First-principles data

Compound	Space group	System	lab value	Theory	Remark	Volume [Å^3/atom]
Hf3Zr3C4	#156	-	-	MACE-MPA-0 (machine-learned potential)	-	15.4
BaSrNbTiO6	#99	(001) in-plane biaxial strain of +2.4%	-	DFT-PBEsol	-	13.2
CsRbZrF6	#164	uniaxial strain ε = +1.5% along [1-100]	-	DFT-r2SCAN	-	18.5
Ba2CdTeS6	#87	at a pressure of 3 GPa	-	DFT (LDA)	-	24.2
KFe2Se2	#139	at a pressure of 1.5 GPa	-	DFT-PBE	doubtful	19.1
ZnAl2	#140	-	-	PET-OMAD-S (machine-learned potential)	-	16.1
YGa5N6	Cm	-	-	MACE-MPA-0 (machine-learned potential)	-	12.6
MnS	#194	-	MnS (F-43m): volume = 21.95 Å³/atom (diffraction)	DFT-PBE	not the ground state	13.1
Nb4AsP3	#25	uniaxial strain ε = -1.5% along [010]	-	DFT-PBEsol	-	15.9
h-BN	-	(0001) in-plane biaxial strain of +0.5%	unstrained BN (P63/mmc): volume = 9.04 Å³/atom (diffraction)	optB88-vdW	-	9.1
Hf2ZrTiO8	I-42m	+1% uniaxial strain along [110]	-	PET-OMAD-S (machine-learned potential)	-	10.8
MgSiN2	#160	-	-	DFT-r2SCAN	-	10.8